crystal & space group & functional & result & experiment \\
\hline
cubic SrZrO$_{3}$ & Pm$\bar{3}$m & PBEsol & G$_{VRH}$ 94.48 GPa; VRH Young's modulus 238.0 GPa; relative total energy (Pnma phase taken as zero) 57.58 meV/atom; Poisson's ratio (Voigt–Reuss–Hill average) 0.259; polycrystalline P-wave velocity 7.375 km s⁻¹ & SrZrO3 (Pnma): Poisson's ratio 0.25; SrZrO3 (perovskite, Pnma): Young's modulus 170 GPa \\
rhombohedral MgZn$_{5}$O$_{6}$ & R3 & SevenNet-0 (machine-learned potential) & G$_{VRH}$ 40.49 GPa; VRH Young's modulus 110.1 GPa; elastic stiffness c11 186.6 GPa; elastic stiffness c12 111.2 GPa; elastic stiffness c13 94.84 GPa; elastic stiffness c33 200.7 GPa & - \\
Lu3Sc5S & P-62m & PET-OMat-S (machine-learned potential) & G$_{VRH}$ 28.80 GPa; VRH Young's modulus 72.90 GPa; elastic stiffness c11 84.25 GPa; elastic stiffness c12 37.13 GPa; elastic stiffness c13 35.06 GPa; elastic stiffness c33 83.07 GPa & - \\
hexagonal ordered W$_{0.5}$Mo$_{0.5}$Te$_{2}$ & P$\bar{6}$m2 & rev-vdW-DF2 & G$_{VRH}$ 32.12 GPa; VRH Young's modulus 76.11 GPa; elastic stiffness c11 129.8 GPa; elastic stiffness c12 28.41 GPa; elastic stiffness c13 11.87 GPa & - \\
orthorhombic Cs$_{2}$PbSnI$_{6}$ & Pmc2$_{1}$ & PET-OMAD-S+D3(BJ) (machine-learned potential) & G$_{VRH}$ 7.73 GPa; VRH Young's modulus 20.17 GPa; Poisson's ratio (Voigt–Reuss–Hill average) 0.305; polycrystalline P-wave velocity 2.205 km s⁻¹; v$_{t}$ (polycrystal) 1.168 km s⁻¹; Θ$_{D}$ (elastic) 114.0 K & - \\
Sc3GaSi & Pm-3m & PBE & G$_{VRH}$ 39.37 GPa; VRH Young's modulus 96.71 GPa; elastic stiffness c11 170.2 GPa; elastic stiffness c12 3.82 GPa; elastic stiffness c44 22.60 GPa; Poisson's ratio (Voigt–Reuss–Hill average) 0.228 & - \\
trigonal PbSn$_{2}$C$_{3}$ & P3m1 & PET-OMat-S (machine-learned potential) & G$_{VRH}$ 76.07 GPa; VRH Young's modulus 184.2 GPa; elastic stiffness c11 223.6 GPa; elastic stiffness c12 54.15 GPa; elastic stiffness c13 39.81 GPa; elastic stiffness c33 239.5 GPa & - \\
tetragonal HfO$_{2}$ & - & PET-OMat-S (machine-learned potential) & G$_{VRH}$ 55.30 GPa; VRH Young's modulus 150.3 GPa; elastic stiffness c11 366.8 GPa; elastic stiffness c12 224.5 GPa; elastic stiffness c13 54.74 GPa; elastic stiffness c33 270.0 GPa & HfO2 (P21/c): shear modulus 109.2 GPa (powder, sonic resonance at room temperature); HfO2 (monoclinic, P21/c): Young's modulus 246 GPa (ceramic, 298 K) \\